Computed values

formula & symmetry & system & functional & result & measured \\
\hline
intermetallic CrCo2Zn2 & I4/mmm, No. 139 & neutral vacant chromium site, supercell of 25 atoms & BEEF-vdW & near-Fermi-level density of states (DOS, window half-width ≈ 0.4 eV) 0.853 states/eV per atom & - \\
SrPtAs & P-6m2 & (11-20) surface, 6.4 Å film & HSEsol & calculated electronic band gap 0.00 eV & bulk SrPtAs (P63/mmc): band gap = 0 eV (a metal, no gap) \\
intermetallic LaZnGa3(001) & P21/m, No. 11 & t_film = 17.1 Å & HISS & work function Φ 4.56 eV & - \\
VRuRhZn & F-43m & - & r2SCAN+D3(BJ)-ATM & near-Fermi-level density of states (DOS, window half-width ≈ 0.4 eV) 0.470 states/eV per atom & - \\